First-principles data

1. TiPdCuIn (F-43m): BEEF-vdW density of electronic states g(E) within roughly 0.2 eV on either side of the Fermi level 0.552 states/eV per atom, average Fermi velocity 3.195 10⁵ m/s
2. Ge5Sn (Imm2): DFT-PBEsol density of electronic states g(E) within roughly 0.2 eV on either side of the Fermi level 0.037 states/eV per atom
3. fluorite-type nickel disilicide, biaxially strained by +3.6% in the (111) plane: DFT (LDA) density of electronic states g(E) within roughly 0.2 eV on either side of the Fermi level 0.326 states/eV per atom, average Fermi velocity 6.710 10⁵ m/s, Drude plasma energy ħω_p averaged over directions 5.995 eV, in-plane Drude plasma frequency 6.192 eV, Drude plasma frequency for light polarized along c 5.580 eV, directionally averaged resistivity–mean free path product 11.21 10⁻¹⁶ Ω m² [observed: unstrained NiSi2 (Fm-3m): plasma energy = 4.6 eV (Drude fit to optical constants)]
4. TiTaCr4 (F-43m): DFT (LDA) density of electronic states g(E) within roughly 0.2 eV on either side of the Fermi level 0.630 states/eV per atom
5. SnMoS3Te (P3m1): BEEF-vdW (remark: doubtful) density of electronic states g(E) within roughly 0.2 eV on either side of the Fermi level 0.343 states/eV per atom
6. NbNi2Si2 (I4/mmm), at the lattice parameters of ZrNi2Si2: DFT-HSE06 density of electronic states g(E) within roughly 0.2 eV on either side of the Fermi level 0.338 states/eV per atom
7. TiP-type zirconium monoarsenide, at 10 GPa: SCAN density of electronic states g(E) within roughly 0.2 eV on either side of the Fermi level 0.268 states/eV per atom
8. Cd2B (P-3m1): DFT-r2SCAN density of electronic states g(E) within roughly 0.2 eV on either side of the Fermi level 0.302 states/eV per atom
9. Nb2SnSe6 (P-3m1): rev-vdW-DF2 density of electronic states g(E) within roughly 0.2 eV on either side of the Fermi level 0.529 states/eV per atom, isotropic shear modulus μ (Hill approximation) 24.22 GPa, E_Hill 59.98 GPa, C11 120.0 GPa, C12 28.59 GPa, C13 13.57 GPa
10. Ti2HfVGe2 (P-4m2): vdW-DF3-opt2 density of electronic states g(E) within roughly 0.2 eV on either side of the Fermi level 0.866 states/eV per atom
11. YScC (P2/m), uniaxially strained by +2.4% along [010], zero transverse strain: HISS+SOC density of electronic states g(E) within roughly 0.2 eV on either side of the Fermi level 0.301 states/eV per atom, strain energy 7.035 meV atom⁻¹, axial stress under uniaxial loading (tensile positive) 4.607 GPa
12. LaAuGa6 (P4/mmm), at 20 GPa: HSE12s density of electronic states g(E) within roughly 0.2 eV on either side of the Fermi level 0.166 states/eV per atom